Lattice constant a: theory against experiment

rock-salt VC (Fm-3m). Experiment gives 4.166 Å (B1 (NaCl)), 4.14 Å and 4.16 Å. Calculations give 4.088 Å with LDA, 4.148 Å with r2SCAN, 4.119 Å with PBEsol and 4.158 Å with PBE.

HfTe2 (P-3m1). Measurements give 3.95 Å (1T), 3.949 Å (octahedral coordination) and 3.951 Å. Calculations give 3.871 Å with PBEsol, 3.883 Å with PBE+D3(BJ) and 3.93 Å with rev-vdW-DF2.

fct CoPt. In the lab it is 2.691 Å (diffraction). Calculations give 2.691 Å with PBE, 2.656 Å with PBEsol and 2.674 Å with r2SCAN.

VCo3 (P63/mmc). Experiment gives 5.032 Å (diffraction). Calculations give 5.248 Å with HSE06, 4.975 Å with PBE, 5.196 Å with PBE0, 4.909 Å with PBEsol, 4.862 Å with LDA, 4.974 Å with r2SCAN, 4.964 Å with r2SCAN+D4 and 4.914 Å with OFR2.